Computed values

Crystal, Symmetry, experiment, Theory, Result
Hf4CoGa3, Pmm2, -, DFT-r2SCAN, gallium 4p occupation number per atom 2.5; occupied Ga 4p band centre relative to E_F -2.74 eV
C10H16N6O4S, P-1, -, r²SCAN+rVV10 shifted to the HSE06 gap, refractive index at 589 nm in a direction 41° from the b axis 1.62; index of refraction at 589 nm along a principal axis tilted 46° from a 1.75; 589 nm refractive index for polarization 47° off the c-axis 1.92
Rb3Bi(PO4)2, P-3m1, -, DFT-HSE06, computed bandgap energy 5.2 eV
C4H12BrP, P63mc, -, r²SCAN+rVV10, ab-plane effective electron mass 0.54 m_e; effective mass of electrons along the crystallographic c axis 0.60 m_e
Ba3SrRhO6, R-3c, -, DFT-HSE06, computed minimum direct band gap 1.43 eV
Mg2ZnGa, P21/m, -, DFT-r2SCAN, mean atomic volume 18 Å^3/atom
Sr3Co2TiO9, C2, -, r²SCAN+U, ΔE_f -2.4 eV per atom
FeNi, C2/m, "Fe0.5Ni0.5 (alloy, Fm-3m): saturation moment per atom 1.69 μB (experimental value quoted from Swartzendruber et al.)", DFT-r2SCAN, net magnetic moment μ 1.8 μ_B/atom